Experiment gives GaSe (P63mc) a band gap of 3.5 eV (film, 1 layer, 77 K, scanning tunnelling spectroscopy). When 4H-gallium monoselenide is calculated with PBE+D4, the theoretical smallest direct gap is 0.781 eV.
We ran DFT-LDA on rhombohedral SnGe4STe4 (R3m, #160) (+1.6% biaxial strain in the (0001) plane) and found that its theoretical smallest direct gap is 0.581 eV.
Experimentally, GaAlO3 (alloy, R-3c) has a band gap of 6.45 eV (film, XPS energy-loss onset). When rhombohedral gallium aluminum oxide (GaAlO3) (R3c, #161) is calculated with hybrid DFT (HSE06), the theoretical smallest direct gap is 5.866 eV.
We ran DFT-LDA on tetragonal barium tin hafnium oxide (BaSnHf2O6) (P4/mmm, #123) and found that its theoretical smallest direct gap is 3.097 eV.
We ran hybrid DFT (HSE06) on rhombohedral HgZnSeTe (R3m, #160) and found that its theoretical smallest direct gap is 0.506 eV.
When monoclinic tantalum niobium vanadium oxide (Ta2NbVO10) (Pm, #6) (at 4.5 GPa) is calculated with revPBE, the theoretical smallest direct gap is 1.677 eV.
When orthorhombic cesium gold silver chloride (CsAuAgCl3) (Ama2, #40) is calculated with DFT (PBE), the theoretical smallest direct gap is 2.012 eV.
When tetragonal Sn2GeSi (P-4m2, #115) (at 6 GPa) is calculated with hybrid DFT (HSE06), the theoretical smallest direct gap is 0.934 eV.